MnP-type IrSi (Pnma) was studied in BLYP, where its E_form equals -0.55 eV per atom. Measurements on it find a formation enthalpy of -128 kJ/mol (298 K). Within revPBE, double perovskite barium gadolinium niobate (#87) is found to have a calculated bandgap energy of 2.97 eV. Within r2SCAN, brucite magnesium hydroxide (#164) is found to have an E_form of -1.86 eV per atom. When Mg(OH)2 (P-3m1) is measured, the formation enthalpy is -925 kJ/mol, or -1.92 eV/atom (trigonal). SrBi2O6 (#162) was studied in r2SCAN+rVV10, where its calculated bandgap energy equals 1.77 eV. Experimentally, SrBi2O6 (P-31m) has an optical gap of 1.93 eV (diffuse reflectance). In4(P2S6)3 (P21/c) (on the r2SCAN+rVV10 structure) was studied in B3LYP (remark: it relaxed far from the starting structure), where its calculated bandgap energy equals 2.81 eV. half-Heusler ZrCoSb was studied in r2SCANh, where its volume equals 18.4 A^3/atom. Cs2SO4 (Pnma) was studied in RPBE (remark: without LO-TO splitting), where its highest optical phonon frequency at Γ equals 1067 1/cm. Within LDA, AlB2-type hafnium diboride is found to have an elastic stiffness c33 of 489 GPa, an elastic stiffness c44 of 288 GPa and an elastic stiffness c66 of 287 GPa. Within PBEsol, Dy-211 (BaDy2CuO5) is found to have a clamped-ion dielectric permittivity ε(∞) of 7.18. Within rVV10, potassium magnesium carbonate (#166) is found to have an elastic stiffness c33 of 66.8 GPa, an elastic stiffness c44 of 9.7 GPa and an elastic stiffness c66 of 59.4 GPa. B2 nitinol (#221) was studied in vdW-DF2, where its volume equals 14.4 A^3/atom. Experiment gives TiNi (P21/m) a volume of 13.69 Å³/atom (diffraction). chromium hexacarbonyl (#62) was studied in revPBE (remark: it relaxed far from the starting structure), where its unit-cell parameter a equals 14.012 angstrom, its unit-cell parameter b equals 12.984 angstrom and its c equals 7.499 angstrom. As measured, it has a = 11.474, b = 10.894, c = 6.189 Å (11 K, diffraction, on the paper's own axes). Within SCAN, strontiofluorite (strontium fluoride) is found to have an ω_TO(Γ) of 239 1/cm. In experiments on SrF2 (Fm-3m), the zone-centre TO phonon is 219 cm⁻¹ (fluorite, F1u mode, infrared). Cs2In2(Te4O10)(TeO3)2 (P-1) was studied in HSE06, where its E_form equals -1.25 eV per atom. zinc oxide was studied in HSE06, where its unit-cell parameter a equals 3.249 angstrom and its c equals 5.223 angstrom. Experimentally, ZnO (P63mc) has a = 3.249, c = 5.207 Å (wurtzite, 298 K, natural zincite). Within AM05, Sb2O3 (Fd-3m) is found to have a volume of 18.0 A^3/atom. When it is measured, the volume is 17.34 Å³/atom (diffraction). SrIn2As2 (#194) was studied in r2SCAN, where its unit-cell parameter a equals 4.252 angstrom and its c equals 18.207 angstrom. When it is measured, a = 4.215, c = 18.067 Å (hexagonal). CsCl-type IrAl was studied in OFR2, where its unit-cell parameter a equals 2.989 angstrom. Experiment gives IrAl (Pm-3m) a = 2.987 Å. Within HSE06, Rh2TiSn (#139) is found to have a unit-cell parameter a of 4.119 angstrom and a c of 7.238 angstrom. CeRhAs (Pnma) was studied in LDA, where its E_form equals -1.10 eV per atom. marcasite FeTe2 (Pnnm) was studied in revTPSS, where its magnetization M equals 0.00 μB per atom. potassium chloride was studied in vdW-DF3-opt2, where its unit-cell parameter a equals 6.223 angstrom. As measured, it has a = 6.29 Å (face-centered cubic, powder). Within vdW-DF2, CsGdZnTe3 (#63) (remark: in its own antiferromagnetic order) is found to have a magnetization M of 0.00 μB per atom. Within SCAN, spinel MnCr2S4 (Fd-3m) is found to have a unit-cell parameter a of 10.070 angstrom. When it is measured, a = 10.07 Å (spinel). Within HSE06+D3, α-copper gallium oxide is found to have an E_form of -1.43 eV per atom. Within QSGW, Ba3InS4Cl (#140) (geometry: r2SCAN-rVV10) is found to have a calculated bandgap energy of 5.14 eV. Within r2SCAN, cubic yttrium oxide is found to have a polycrystalline shear modulus G of 66.2 GPa, an isotropic transverse contraction ratio of 0.306, an elastic stiffness c11 of 222 GPa, an elastic stiffness c33 of 222 GPa, an elastic stiffness c44 of 74.7 GPa and an elastic stiffness c66 of 74.7 GPa. Measurements on Y2O3 (Ia-3) find a shear modulus of 66.3 GPa (single crystal, 295 K, Brillouin spectroscopy), a Poisson's ratio of 0.292 (cubic, polycrystal, 298 K, resonance), a C11 of 233 GPa (cubic, single crystal, 298 K) and a C44 of 67 GPa (cubic, single crystal, 298 K). Within r2SCAN+rVV10, Cr3Si-type triniobium aluminide is found to have a Nb spin magnetic moment m_s of 0.00 μB. platinum was studied in revPBE, where its polycrystalline shear modulus G equals 48.3 GPa, its isotropic Young's modulus equals 136 GPa, its isotropic transverse contraction ratio equals 0.404, its elastic stiffness c11 equals 290 GPa, its elastic stiffness c12 equals 208 GPa and its elastic stiffness c13 equals 208 GPa. In the lab, Pt (Fm-3m) shows a shear modulus of 61 GPa (fcc, commercial purity), a Young's modulus of 166 GPa (fcc), a Poisson's ratio of 0.377 (293 K), a C11 of 347 GPa (fcc) and a C12 of 250.7 GPa (cubic, single crystal). Within r2SCAN, dimolybdenum nitride (#141) is found to have a unit-cell parameter a of 4.258 angstrom and a c of 7.913 angstrom. Experimentally, it has a = 4.21, c = 8.06 Å (tetragonal). CsYHgSe3 (#63) was studied in PBE+D3, where its calculated bandgap energy equals 1.43 eV. Experiment gives CsYHgSe3 (Cmcm) a band gap of 2.54 eV (orthorhombic, single crystal, (001) face, measured on (001) crystal face). α-bismuth ferrite was studied in HSE06, where its E_form equals -1.42 eV per atom.